Task: estimate the MS0 result for KLiBe₂P₂ (P3̄m1, No. 164).
Answer: computed minimum direct band gap 2.397 eV

Task: estimate the PBEsol result for Zr₂ZnAl (I4/mmm, No. 139).
Answer: density of states N(E) averaged over approximately E_F ± 0.2 eV 0.740 states/eV per atom, mean magnitude of the group velocity on the Fermi surface 4.163 10⁵ m/s, shear modulus (VRH average) 44.73 GPa, Hill Young's modulus E_H 118.1 GPa, elastic stiffness constant C11 160.6 GPa and elastic stiffness constant C12 72.00 GPa

Q: What does PBEsol+DMFT give for SrTiSb (I4/mmm) (on the lattice of SrScSb)?
A: The largest long-lived d-shell local moment in the paramagnetic state is 1.478 μ_B and the largest instantaneous d-shell magnetic moment is 2.085 μ_B.

Task: estimate the RPA@r2SCAN result for LaYC₄ (Cmmm, No. 65).
Answer: mixing enthalpy with respect to I4/mmm YC₂ and I4/mmm LaC₂ 50.37 meV/atom

Task: estimate the LDA result for Ga₃Al₄N₇ (R3m, No. 160).
Answer: harmonic average of the effective mass of holes over crystal directions 0.660 m0

Task: estimate the PBEsol result for Ta₂Nb₄C₃N₃ (P3m1, No. 156).
Answer: bulk modulus K 331 GPa

Q: What does HSE06 give for TaAgAl (Imma, No. 74)?
A: The enthalpy of formation is 0.00 eV atom⁻¹.

Q: What does PBEsol give for La4O4TeS (Cmmm) (-0.8% biaxial strain in the (100) plane)?
A: The average volume per atom is 20.2 Å³/atom.

Task: estimate the MS-B86bl result for HfCu₄Al₃ (P4/mmm, No. 123).
Answer: average volume per atom 14.0 Å³/atom

Q: What does LDA give for Zn₂STe (P3m1, No. 156) (uniaxially strained by -1.5% along [0001])?
A: The average volume per atom is 23.1 Å³/atom.

Task: estimate the PBEsol result for Ca₃S₂Te (P3̄m1, No. 164).
Answer: bulk modulus K 53 GPa

Task: estimate the HSE06 result for CsNiH (Cmcm, No. 63) (lattice parameters set to FrNiH values) (remark: doubtful).
Answer: computed band gap E_g 0.55 eV

Q: What does HSE06 give for TiNbMoZn (P4mm)?
A: The density of states N(E) averaged over approximately E_F ± 0.2 eV is 0.652 states/eV per atom, the mean magnitude of the group velocity on the Fermi surface is 3.464 10⁵ m/s, the shear modulus (VRH average) is 37.03 GPa, the Hill Young's modulus E_H is 103.1 GPa, the elastic stiffness constant C11 is 261.5 GPa and the elastic stiffness constant C12 is 142.3 GPa.

Task: estimate the PBEsol result for Hf₅ZrC (Cm, No. 8).
Answer: polycrystalline longitudinal sound velocity 4.207 km s⁻¹, polycrystalline transverse sound velocity 2.371 km s⁻¹ and Debye temperature (elastic) 290.8 K

Task: estimate the PBEsol+SOC result for hexagonal Mn3Sn (P63/mmc).
Answer: magnetic moment per atom 2.43 μ_B/atom

Task: estimate the PBEsol result for Au₂Al₂SeS₃ (P1, No. 1) (remark: doubtful).
Answer: relative permittivity ε_r (electronic contribution, averaged over directions) 9.848 and zero-frequency electronic refractive index (directional average) 3.138

Q: What does PBEsol give for BaSrCa₃Te₅ (Cm, No. 8)?
A: The enthalpy of formation is -1.68 eV atom⁻¹.

Task: estimate the TM result for InGa (Fd3̄m, No. 227).
Answer: average volume per atom 21.3 Å³/atom

Task: estimate the PET-OMat-S (machine-learned potential) result for Bi₂Sc₂AlN₅ (R3m, No. 160).
Answer: bulk modulus K 147 GPa

Task: estimate the vdW-DF-cx result for NaNbSe₃ (R3̄, No. 148).
Answer: average volume per atom 25.9 Å³/atom

Task: estimate the r2SCAN result for Pb2Sn2SSe3 (Pmm2) (+1.5% uniaxial strain along [010], other dimensions held).
Answer: computed minimum direct band gap 0.198 eV

Q: What does r2SCAN give for δ-NbNi₃ (uniaxially strained by -2% along [010])?
A: The average volume per atom is 11.9 Å³/atom.
Experimentally, unstrained NbNi3 (Pmmn) has a volume of 12.32 Å³/atom (diffraction).

Task: estimate the SevenNet-l3i5+D3(BJ) (machine-learned potential) result for SnSi₃O₈ (P4̄, No. 81).
Answer: average volume per atom 15.8 Å³/atom

Task: estimate the r2SCAN result for SrGeN₂ (I4̄2d, No. 122).
Answer: average volume per atom 14.3 Å³/atom

Task: estimate the mBEEF result for BeCu2GeTe4 (I-42m).
Answer: density of states N(E) averaged over approximately E_F ± 0.2 eV 0.109 states/eV per atom

Q: What does PBEsol give for Ag2Sc2S3Se (C2) (+1% biaxial strain in the (001) plane)?
A: The average volume per atom is 24.1 Å³/atom.

Q: What does rVV10 give for GeTiO3 (P21/m) (remark: doubtful)?
A: The conduction-band effective mass is 1.93 m0.

Q: What does PBEsol give for BaLaCu₂Ge₂ (P3̄m1, No. 164)?
A: The lowest q = 0 optical phonon frequency ν_opt (minus sign if imaginary) is 63.44 1/cm, the e-ph resistivity at 300 K (I ∥ ab) is 29.41 μΩ-cm, the phonon-limited resistivity along the c axis at 300 K is 209.6 μΩ-cm, the electron-phonon coupling constant λ is 0.363 and the electron mean free path λ (300 K) is 5.948 nm.

Q: What does HISS give for A15 Mo3Sn (Pm-3n)?
A: The density of states N(E) averaged over approximately E_F ± 0.2 eV is 0.462 states/eV per atom.

Q: What does v2-sregTM give for Heusler MnCo2Si (Fm-3m) (+3% biaxial strain in the (110) plane)?
A: The density of states N(E) averaged over approximately E_F ± 0.2 eV is 0.326 states/eV per atom, the mean magnitude of the group velocity on the Fermi surface is 4.873 10⁵ m/s, the spin polarization ratio near the Fermi energy is 99.51 % and the max. atomic spin moment m_s is 3.016 μ_B.
As measured, unstrained MnCo2Si (L21, Fm-3m) has an ordered moment of 3.6 μB (for Mn).

Task: estimate the LDA result for Pb2HgZnTe4 (Pmm2) (remark: doubtful: it relaxed to a cell whose proportions differ from the given one's by over 8%).
Answer: enthalpy of formation -0.12 eV atom⁻¹

Q: What does TPSS give for alpha-ThSi2-type LaSi2 (I41/amd)?
A: The average volume per atom is 21.4 Å³/atom.